formula, space group, case, theory, remark, result, measured
ZnHfMg, -, "(100)-oriented slab, thickness of about 8 Å, with substitution of the outermost Mg by Cd", HSE06, doubtful: this k-mesh is coarse for a metal, work function 3.6 eV, -
monoclinic Zn4Mg8Sr, No. 12, "neutral Vac_Zn center, 26-atom simulation cell", r2SCAN+SOC, -, density of states within about 0.4 eV of the Fermi level 0.382 states/eV per atom, -
α-Zr2N2S, -, "(11-20)-oriented surface, 5.4-Å-thick slab", WC, -, ionization potential 3.9 eV, -
rhombohedral MoSc3O6, No. 148, "La_Sc center, 1 out of 12", DD-RSH-CAM, -, calculated widest gap near the Fermi level 3.748 eV; calculated gap between filled and empty levels 3.748 eV; net spin moment of the cell 12 μB; largest spin moment on one atom 1.965 μB, -
tetragonal ZrScS, No. 129, "Sb_Sc center, 1 out of 8", mBEEF, doubtful: it includes the strain energy of another functional's geometry, substitution energy 1.4 eV, -
L10 NiCo, No. 123, "(110)-oriented surface, 8.6-Å-thick slab", LDA, -, density of states within about 0.2 eV of the Fermi level 1.411 states/eV per atom; spin polarisation near the Fermi level -77.03 %; largest spin moment on one atom 1.807 μB, -
rhombohedral Zn7S6Te, No. 160, "neutral Te_Zn center (site 7 of 7), 42-atom supercell, elemental reference states", PET-OMat-S+D3(BJ) (machine-learned potential), -, defect formation energy 2.7 eV, -
CaPd2In7, I4/mmm, "(100) surface, 9.2 Å film", HSE12, doubtful, density of states within about 0.2 eV of the Fermi level 0.507 states/eV per atom, -
rhombohedral Pd2PtGe4, No. 166, -, r²SCAN, -, lattice constant a 3.948 Å; lattice constant c 27.25 Å; density 9.462 g/cm³; mean distance to the nearest neighbour 2.543 Å; shortest distance between two atoms 2.509 Å, -
orthorhombic SnCaBa, No. 62, "(001)-oriented surface, 4.8-Å-thick slab", PET-OMat-S (machine-learned potential), -, surface energy 0.4 J/m², -
tetragonal AgCeAs2, No. 129, -, MACE-MPA-0 (machine-learned potential), -, volume 22 Å³ per atom, volume = 21.88 Å³/atom (diffraction)
cubic SnNiPdZr, No. 216, "(110)-oriented surface, 9.1-Å-thick slab", r²SCAN, -, work function 4.1 eV, -
monoclinic Al2ZnY8, No. 12, -, r2SCAN+SOC, -, density of states within about 0.4 eV of the Fermi level 0.962 states/eV per atom, -
Zn3Ta2O8, C2/c, "Ga substituting for Zn (site 2 of 2), 1 in 6", WC, doubtful: it includes the strain energy of another functional's geometry, substitution energy 1.3 eV, -
orthorhombic LaS2, No. 62, "Sb_S center (site 2 of 3), 1 out of 32", HSE06, -, calculated widest gap near the Fermi level 0.294 eV; calculated gap between filled and empty levels 0.000 eV, -
PbGe2Br6, R-3m, "neutral Ge vacancy, 36-atom cell", r2SCAN+rVV10, -, calculated gap between filled and empty levels 0.000 eV, -